With DD-RSH-CAM, we obtain for a neutral vacancy on the Mo sublattice (site 2 of 2) in zinc molybdenum oxide (ZnMoO4) (C2/m) (24-atom cell) a calculated maximum bandgap in the neighbourhood of the Fermi energy of 5.947 eV and a calculated gap between the highest occupied and lowest unoccupied levels of 5.947 eV. When undoped ZnMoO4 (P2/c) is measured, the band gap is 3.17 eV (powder, diffuse reflectance).
With HISS, we obtain for a neutral Bi-on-Li antisite defect in Bi2 Li1 O6 Ru1 (P2_1/c) (40-atom cell) (remark: not the ground state) a calculated maximum bandgap in the neighbourhood of the Fermi energy of 1.411 eV, a calculated gap between the highest occupied and lowest unoccupied levels of 1.411 eV, a net magnetic moment of the simulation cell (spin only) of 10 μB and a maximum local spin moment of 1.869 μB.